{"formula": "SrCl2", "sg": "Pnma", "lab value": "SrCl2 (Fm-3m): volume 28.30 Å³/atom (diffraction)", "xc": "GGA-PBE", "atomic volume [Å^3/atom]": 31.1}
{"formula": "Mg3Au5", "sg": "Cmmm", "xc": "r2SCAN meta-GGA", "atomic volume [Å^3/atom]": 17.4}
{"formula": "CaC2-type YbC2", "xc": "r2SCAN meta-GGA", "atomic volume [Å^3/atom]": 14.0}
{"formula": "UMn2B2", "sg": "I4/mmm", "xc": "GGA-PBE", "atomic volume [Å^3/atom]": 11.0}
{"formula": "Mg2BN2H", "sg": "C2/m", "xc": "r2SCAN meta-GGA", "atomic volume [Å^3/atom]": 16.3}
{"formula": "Lu2Ir3Al", "sg": "P63/mmc", "case": "without spin polarization", "xc": "r2SCAN meta-GGA", "atomic volume [Å^3/atom]": 17.1}
{"formula": "Lu2Rh2O7", "sg": "Fd-3m", "xc": "r2SCAN meta-GGA", "atomic volume [Å^3/atom]": 11.4}
{"formula": "BaRu2Ge2", "sg": "I4/mmm", "xc": "r2SCAN meta-GGA", "atomic volume [Å^3/atom]": 21.3}
{"formula": "AgNbO3", "sg": "I4/mcm", "lab value": "AgNbO3 (Pbcm): volume 12.15 Å³/atom (292 K, diffraction)", "xc": "r2SCAN meta-GGA", "atomic volume [Å^3/atom]": 12.2}
{"formula": "PbTaSe2", "sg": "P-6m2", "lab value": "volume 23.96 Å³/atom (diffraction)", "xc": "r2SCAN meta-GGA", "atomic volume [Å^3/atom]": 24.5}
{"formula": "Rb2PtTe2", "sg": "Immm", "xc": "r2SCAN meta-GGA", "atomic volume [Å^3/atom]": 35.4}
{"formula": "Cs2GaIO6", "sg": "P-3m1", "xc": "r2SCAN+rVV10", "atomic volume [Å^3/atom]": 18.3}
{"formula": "ThSi2-type BaGe2", "sg": "I41/amd", "lab value": "volume 27.93 Å³/atom (diffraction)", "xc": "r2SCAN meta-GGA", "atomic volume [Å^3/atom]": 28.2}
{"formula": "Li2BaMg2Ge2", "sg": "R-3m", "lab value": "volume 22.88 Å³/atom (298 K, diffraction)", "xc": "GGA-PBE", "atomic volume [Å^3/atom]": 23.1}
{"formula": "La5Ni2Sn", "sg": "Cmcm", "xc": "r2SCAN meta-GGA", "atomic volume [Å^3/atom]": 29.2}
{"formula": "LuRe2", "sg": "Fd-3m", "xc": "r2SCAN meta-GGA", "atomic volume [Å^3/atom]": 17.9}